Calculated properties

AcTaO4 (Cmc2_1, no. 36) / DFT-r2SCAN / high-frequency dielectric constant ε_∞ (r2SCAN): 4.53
LaF3 (P6_3/mmc, no. 194) / r2SCAN+D4 / shear modulus μ: 30 GPa / Young's modulus: 83 GPa; vs experimental value: LaF3 (P-3c1): shear modulus = 46 GPa, Young's modulus = 120 GPa
Mg4ZnO5 (Cmc21), (150) surface / the study of adsorption in HSE06+D4 (starting from r2SCAN's structures) / adsorption energy ΔE_H calculated with HSE06+D4: 0.21 eV
MgZn9In2Te12 (R3m, no. 160), H_{i} / DFT-r2SCAN (remark: may include the filling of a band) / single-atom hydrogen binding energy in the host: -0.28 eV
L21 Ni2HfGa, (110) face, no spin / DFT-r2SCAN / surface energy γ: 1.80 J/m²
ScGaO3 (Pnma) / DFT-r2SCAN / volumetric mass density: 5.40 g/cm3 / energy relative to competing phases: 56 meV atom⁻¹ / E_coh per atom: 5.99 eV/atom
BaCaSiO4 (P3, no. 143) / DFT-r2SCAN / shear modulus μ: 42 GPa / Young's modulus: 110 GPa
ZnBe3Te4 (Pmn2_1, no. 31) / DFT-HSE06 / calculated E_g (direct): 2.77 eV / calculated energy gap including spin-orbit interaction: 2.25 eV / volumetric mass density: 5.24 g/cm3 / energy relative to competing phases: 16 meV atom⁻¹
Y2Mg2NiCuBi4 (R3m, no. 160) / HSE06+D3 / energy relative to competing phases: 26 meV atom⁻¹
Cs2NaLuH6 (Fm-3m, no. 225) / PBEsol, at the ground state's structure / estimated depth of the Ce³⁺ 5d level below the conduction band edge: 1.20 eV
LuInS2 (R-3m, no. 166), V_{S}⁰ / r2SCAN+rVV10 / ΔM_tot per vacancy: 0.00 μB
Ni2In2Ge (P-3m1, no. 164) / DFT-r2SCAN / cell volume per atom: 16.2 A^3/atom
RbY4Ge5 (Cmcm, no. 63), (010) face / DFT-r2SCAN / surface energy γ: 0.07 J/m²
Ti2VC3 (P6_3/mmc, no. 194) / DFT-r2SCAN / volumetric mass density: 5.22 g/cm3 / energy relative to competing phases: 50 meV atom⁻¹ / E_coh per atom: 6.95 eV/atom / density of states at the Fermi energy: 0.36 per eV per atom
BiCu3S3 (P2_12_12_1, no. 19) / DFT-r2SCAN / calculated E_g (direct): 0.88 eV; vs experimental value: BiCu3S3 (P212121): smallest direct gap = 1.18 eV (film, 80 K, optical absorption onset)
Sr2Cu2CdTiS6 (P21/c) / DFT-r2SCAN / volumetric mass density: 4.54 g/cm3 / energy relative to competing phases: 47 meV atom⁻¹ / E_coh per atom: 4.27 eV/atom
LaRhO3 (Pnma) / DFT-PBEsol / calculated band gap: 0.55 eV; vs experimental value: band gap = 1.6 eV
Ce2ThCmO8 (P4/mmm) / DFT-r2SCAN / cell volume per atom: 13.7 A^3/atom
Rb2LiGaAs2 (Ibam, no. 72) / HSE06+D3 / formation energy: -0.70 eV/atom
Al3BO6 (Pnma, no. 62), Cl_{i} / the study of a defect (r2SCAN, against HSE06's band edges) / defect formation enthalpy at mid-gap E_F under the growth conditions most favourable to the defect: 8.29 eV / formation energy of interstitial Cl at mid-gap, referenced to elemental Cl: 7.09 eV
Gd16AgCu15O48 (C2/m, no. 12) / DFT-HSE06 / volumetric mass density: 8.18 g/cm3 / energy relative to competing phases: 136 meV atom⁻¹
Ni5GaTe2 (I4/mmm, no. 139), (001) face / DFT-r2SCAN / surface energy γ: 0.06 J/m²
MgAl3GeN5 (Cmc2_1, no. 36) / HSEsol / calculated band gap: 4.09 eV
Ca3V17O20 (C2/m) / r2SCAN+U / total magnetic moment per atom: 0.00 μ_B/atom